Calculated properties

We ran DFT (PBE) on a (110) film of CdO (about 14 Å thick) and found that its calculated minimum vertical band gap is 0.329 eV.
When a gallium dopant on an aluminum site (Ga(Al)) (11-fold site) in Pt2Al3 (space group P-3m1) ((0001)-oriented, in-plane biaxial strain of -0.8%, 1 of 27 sites doped) is calculated with DFT (PBEsol), the N(E) within ~0.4 eV of E_F is 0.186 states/eV per atom.
We ran PET-OMat-S (machine-learned potential) on Hg4ZnSeTe4 (space group R3m) and found that its mean atomic volume is 34 Å³/atom.
We ran revPBE on the (11-20) face of Ta2BP (space group R-3m) (5.0-Å-thick slab) (remark: doubtful: it includes the strain energy of another functional's geometry) and found that its γ_surf is 2.4 J/m2.
When a neutral silicon vacancy (V(Si)) (next to 6 Ni and 2 Si) in ordered NiGe0.25Si0.75 (space group Pm) (calculated in a cell of 32 atoms) is calculated with DFT (PBE), the average nearest-neighbor outward relaxation at the defect site is 0.026 Å and the maximum host-atom displacement Δr_max is 0.134 Å.
We ran DFT (PBEsol) on the (010) face of Rh2O3(II)-type indium oxide (11.1-Å-thick slab) and found that its calculated E_g is 0.3 eV. Experiment gives bulk In2O3 (cubic bixbyite, Ia-3) a band gap of 2.7 eV (single crystal, photoemission).
We ran DFT (PBE) on the (10-10) face of Ag2In3 (space group P-3m1) (8.3-Å-thick slab) and found that its work function is 4.0 eV.
When the (001) surface of ZnBi2O6 (space group P42/mnm) (9.9 Å film) is calculated with PET-OMat-S (machine-learned potential), the γ_surf is 1.5 J/m2.